DFT-PBEsol predicts that CoPdNi2 in P4/mmm has an atomic volume of 11.6 Å³ per atom. AM05 predicts that AuZn3 in Pm-3m has an atomic volume of 14.6 Å³ per atom. When AuZn3 (Pm-3n) is measured, the volume is 15.43 Å³/atom (diffraction). r²SCAN+rVV10 predicts that S₄Sn₂Te₂Zr in P3m1, #156 has an atomic volume of 25.8 Å³ per atom. DFT (LDA) gives Al2AsSb in P3m1 (-2.4% biaxial strain in the (10-10) plane) an atomic volume of 24.5 Å³ per atom.